First-principles data

r²SCAN gives a Ge dopant on a N site in hexagonal Zr2N2Se [P63/mmc] (substitution level 1/16) an a of 3.713 angstrom, a unit-cell edge length c of 13.27 angstrom, a ⟨d⟩ from the doped site to its 4 NNs of 2.520 angstrom and an atomic volume change ΔΩ/Ω0 of 3.416 %. r2SCAN+SOC predicts that a Sn dopant on a Ge site in hexagonal BaNi2Ge [P63/mmc] (substitution level 1/8) has a N(E) within ~0.4 eV of EF of 0.675 states/eV per atom. PET-OMat-S (machine-learned potential) gives TaTi4C5 [I4/m] a Voigt–Reuss–Hill shear modulus of 177.9 GPa, an E_Hill of 435.4 GPa, an elastic modulus C11 of 517.6 GPa, an elastic modulus C12 of 141.0 GPa, an elastic modulus C13 of 127.5 GPa and an elastic modulus C33 of 537.2 GPa. vdW-DF2 gives tetragonal Np2Pt2In(100) [P4/mbm] (3.8 Å slab) (remark: not the ground state) an E_vac − EF of 3.72 eV. r²SCAN predicts that a neutral missing Cu atom (site 3 of 4) in orthorhombic Cu6InSi [Pmm2] (32 atoms/cell) has an average outward displacement of the defect's nearest neighbors of -0.034 angstrom and a largest displacement of a host atom of 0.190 angstrom. PBEsol predicts that a neutral missing Rh atom (site 2 of 3) in tetragonal La2Rh4AgAs3 [P-4m2] (30-atom simulation cell, with respect to the elemental phases) (remark: doubtful: it relaxed to a cell whose proportions differ from the given one's by over 8%) has a defect formation enthalpy ΔHf of 1.57 eV. MS1 predicts that a Na dopant on a Li site in monoclinic lithium indium diphosphate [P21] (substitution level 1/6) (remark: doubtful: it includes the strain energy of another functional's geometry) has a ΔE_sub of 0.33 eV. PBEsol gives a neutral missing Sc atom in tetragonal ScIr2NiB [P4/mmm] (30-atom simulation cell, with respect to the elemental phases) a defect formation enthalpy ΔHf of 5.55 eV. HISS gives hexagonal Ti3Cu4Si2(10-10) [P-62m] (5.2 Å slab) a N(E) within ~0.2 eV of EF of 0.540 states/eV per atom. HSEsol predicts that Hf2Zr16Zn3N3 [P1] (middle pair) has a N(E) within ~0.4 eV of EF of 0.599 states/eV per atom. LDA predicts that monoclinic W3Mo2S10 [Cm] (remark: doubtful: it includes the strain energy of another functional's geometry) has a formation energy of -1.14 eV per atom. HSE06 gives a (100) slab of BaAg3In (thickness: approx. 8 Å) a theoretical bandgap energy of 0.00 eV. N12 predicts that Sn substituting for Si in Y2Pd5Si2 [P4/mmm] (1 in 8) has a N(E) within ~0.4 eV of EF of 0.345 states/eV per atom. HSE06 gives the (10-10) surface of MgRuAs [P-62m] (17.3 Å film) (remark: doubtful: it includes the strain energy of another functional's geometry) a surface formation energy of 1.53 J m-2. SevenNet-0 (machine-learned potential) predicts that hexagonal Sc4InSnC2 [P-6m2] has a Voigt–Reuss–Hill shear modulus of 32.73 GPa, an E_Hill of 87.59 GPa, an elastic modulus C11 of 133.3 GPa, an elastic modulus C12 of 63.88 GPa, an elastic modulus C13 of 66.12 GPa and an elastic modulus C33 of 154.2 GPa. DD-RSH-CAM gives orthorhombic beryllium silicon nitride [Pna21] a theoretical largest energy gap near the Fermi level of 7.633 eV and a theoretical HOMO-LUMO energy gap ΔEHL of 7.633 eV. r2SCAN+rVV10 gives trigonal Pd2Ni2AgIn5(11-20) [P3m1] (4.4 Å slab) an E_vac − EF of 4.46 eV. r²SCAN predicts that a neutral missing Al atom (site 4 of 4) in trigonal In2Al4P5Sb [P3m1] (36 atoms/cell) has an average outward displacement of the defect's nearest neighbors of 0.071 angstrom and a largest displacement of a host atom of 0.131 angstrom. r²SCAN predicts that a P dopant on a N site (site 2 of 3) in monoclinic Ti7C2N5 [C2/m] (with 20% phosphorus) has a N(E) within ~0.4 eV of EF of 0.397 states/eV per atom. r²SCAN predicts that LiCdPSe4 [I-4] has a hole eff. mass (directional harmonic avg.) of 0.824 m_e. BEEF-vdW gives neutral antisite Zr on the Al sublattice in trigonal ZrRuAl [P31m] (27 atoms/cell) a N(E) within ~0.4 eV of EF of 0.677 states/eV per atom. PBEsol gives neutral antisite Tl on the La sublattice in monoclinic LaYTl2S4 [P2/m] (32-atom simulation cell, with respect to the elemental phases) a defect formation enthalpy ΔHf of 5.51 eV. rev-vdW-DF2 predicts that neutral antisite Se on the S sublattice (site 2 of 6) in monoclinic Mo3VS6Se2 [Pm] (24-atom simulation cell, with respect to the elemental phases) (remark: doubtful: it includes the strain energy of another functional's geometry) has a defect formation enthalpy ΔHf of 0.58 eV. TASK gives the (111) surface plane of ceria (cerium dioxide) [Fm-3m] (9.3 Å slab) an IP of 6.35 eV. Experiment gives CeO2 (Fm-3m) an ionisation energy of 7.55 eV (film, (111) face, photoelectron spectroscopy).